First-principles data

## Hf2S2SeTe [P3m1], -1.2% biaxial strain in the (0001) plane
rev-vdW-DF2 results
V/N: 24.3 Å³/atom

## Mn3Co3Ga2N2 [Pmmm]
PBEsol results
V/N: 10.2 Å³/atom

## ZrTi2SiO8 [P-1]
PBE results
V/N: 10.6 Å³/atom

## SnSi2O6 [C2], at 4 GPa
SevenNet-0 (machine-learned potential) results
V/N: 13.4 Å³/atom

## Al6MoO12 [R-3]
PBEsol results
V/N: 9.1 Å³/atom

## strontium lanthanum gallate [I4mm], +2% uniaxial strain along [110]
PET-OMAD-S+D3(BJ) (machine-learned potential) results
V/N: 13.1 Å³/atom

## La2Ti2O7 [Cmc21], -1.5% biaxial strain in the (001) plane
PET-OMat-S (machine-learned potential) results
V/N: 12.9 Å³/atom
measured: unstrained La2Ti2O7 (P21): volume 12.65 Å³/atom (diffraction)

## CSi5 [P-6m2], +1% biaxial strain in the (0001) plane
PBEsol results
V/N: 16.8 Å³/atom

## ScAlGa2O6 [R3]
AM05 results
V/N: 9.9 Å³/atom

## strontiofluorite (strontium fluoride)
r²SCAN results
V/N: 16.2 Å³/atom
measured: volume 15.54 Å³/atom (diffraction)

## nickel monosilicide [F-43m]
GFN1-xTB (tight binding) results
V/N: 18.0 Å³/atom
measured: NiSi (Pnma): volume 12.15 Å³/atom (diffraction)

## RuNiIrAl2 [I4mm]
PBE results
V/N: 13.5 Å³/atom

## Rb2Ni3S4 [Fmmm]
PBEsol results
V/N: 21.6 Å³/atom

## WGeSi [Pm]
PBE results
V/N: 14.6 Å³/atom

## AgSn3 [Pm-3m]
PBE results
V/N: 25.5 Å³/atom

## Ba2ScTaO6 [P4/mmm], +0.5% uniaxial strain along [100]
PBEsol results
V/N: 13.9 Å³/atom

## Li2CoTiO4 [C2/m]
MACE-MPA-0 (machine-learned potential) results
V/N: 9.4 Å³/atom

## ordered InTe0.75S0.25 [Cmmm]
PET-OMAD-S (machine-learned potential) results
V/N: 29.2 Å³/atom

## Zr2HfSiO8 [Cmm2]
PBE results
V/N: 11.6 Å³/atom

## ordered Ga0.125Al0.875P [Pm], +2% uniaxial strain along [010]
GFN1-xTB (tight binding) results
V/N: 21.8 Å³/atom

## YHg [Pm-3m]
PBEsol results
V/N: 24.6 Å³/atom
measured: volume 24.92 Å³/atom (diffraction)

## Ni3Fe [R-3m], -2% biaxial strain in the (0001) plane
SevenNet-0 (machine-learned potential) results
V/N: 10.6 Å³/atom
measured: unstrained Ni3Fe (Pm-3m): volume 11.14 Å³/atom (diffraction)

## FeCo3 [P4/mmm], +2% biaxial strain in the (100) plane
PET-OMat-S (machine-learned potential) results
V/N: 11.4 Å³/atom

## Nb2W2Mo [C2/m], -3% biaxial strain in the (001) plane
LDA results
V/N: 15.6 Å³/atom

## CaMn2PAs [P3m1]
PBEsol results
V/N: 18.2 Å³/atom

## Zr2AlN [P63/mmc]
PET-MAD-S 1.6 (machine-learned potential) results
V/N: 16.4 Å³/atom

## zirconium tetrachloride [P2/c]
PBE+D3(BJ) results
V/N: 27.6 Å³/atom
measured: volume 27.82 Å³/atom (diffraction)

## ZrMoGeSi3 [Amm2]
PBEsol results
V/N: 15.1 Å³/atom

## Hf2ZrTiS8 [I-42m]
PBE results
V/N: 20.4 Å³/atom

## K2WO4 [C2/m]
PET-OMAD-S (machine-learned potential) results
V/N: 18.2 Å³/atom
measured: volume 18.36 Å³/atom (diffraction)

## SnZrNb2S8 [P3m1], -0.8% biaxial strain in the (0001) plane
PBE+D3(BJ) results
V/N: 20.0 Å³/atom

## LaZrNO2 [Pmma], at 10 GPa
SevenNet-l3i5 (machine-learned potential) results
V/N: 14.0 Å³/atom